Calculated properties

| crystal | space group | system | lab value | theory | remark | result |
|---|---|---|---|---|---|---|
| tetragonal AuRbTe2 | P4/mbm | - | - | a thermal average over PBEsol's bands (fitted to HSE06's, with spin-orbit coupling) | - | HSE06 conductivity effective mass of electrons 0.646 mₑ |
| hexagonal As2HfSc2Te | P63/mmc | - | - | DFT (r2SCAN) | - | calculated density 7.00 g/cm³; cohesive energy E_c 5.16 eV/atom; N(E_F) 0.28 per eV per atom |
| tetragonal AsMg6N2Sb | P4/mmm | - | - | hybrid DFT (HSE06) | - | ΔH_f -0.74 eV/atom |
| CsGeI3 | R3m | - | - | an optimally tuned hybrid (PBE-based) | - | optimally tuned α_SR 41.0 %; position variance ⟨r²⟩ − ⟨r⟩² of the tuning Wannier function 2.71 Å² |
| monoclinic zirconia (ZrO2) | P21/m | temperature: 600 | - | DFT (r2SCAN) | - | four-phonon (4ph) share of scattering among the phonons responsible for heat transport at 600 K from the Peierls–Boltzmann equation in r2SCAN 8 %; phonon MFP at 50% of cumulative κ_L at 600 K from the Boltzmann transport equation with r2SCAN 14.0 nm |
| tetragonal BaCo2Se8Ta8 | P42/m | - | - | DFT-PBEsol | the magnetic order is undecided | maximum local magnetic moment 0.07 μ_B; μ_0M 0.01 T; absolute spin polarisation at the Fermi level 0.0 %; E(lowest non-FM order) − E(FM) 0.0 meV per magnetic atom |
| Mg2Ni3Si Laves phase | - | - | - | DFT-PBEsol | - | phonon-limited resistivity along the most conductive direction at 300 K 7.20 μΩ·cm; ratio of the largest to the smallest principal resistivity 3.52; phonon contribution to the electrical resistivity at 77 K (Ziman formula) 1.47 μΩ·cm; phonon-limited (1/ρ)(dρ/dT) at T = 300 K 0.39 % per K; Drude relaxation time at 300 K 28.3 fs; DFT-PBEsol intraband plasma frequency 3.54 eV |
| monoclinic ordered Ba0.5Sr0.5TiO3 | Cm | - | - | r2SCAN, for one domain at 0 K | - | magnitude of the longitudinal piezoelectric coefficient d_33 along c 160.4 pC/N |
| rhombohedral F3O4PSn3 | R3 | - | volume = 17.34 Å³/atom (diffraction) | DFT (r2SCAN) | - | mean atomic volume 17.4 A^3/atom |
| trigonal BaCl6Hf | P-31c | - | - | r2SCAN+rVV10 | with a line 88% as strong at 181 cm⁻¹ | Raman shift of the strongest line from 120 to 400 cm⁻¹ 338 cm-1 |
| rhombohedral BiCl6CuK2 | R3 | - | - | hybrid DFT (HSE06) | - | theoretical energy band gap 3.66 eV |
| calcium-intercalated graphite (C6Ca) | - | - | - | DFT (r2SCAN) | - | calculated density 2.57 g/cm³; signed distance to the hull of all other phases (positive above) 37 meV per atom; cohesive energy E_c 6.89 eV/atom; N(E_F) 0.20 per eV per atom |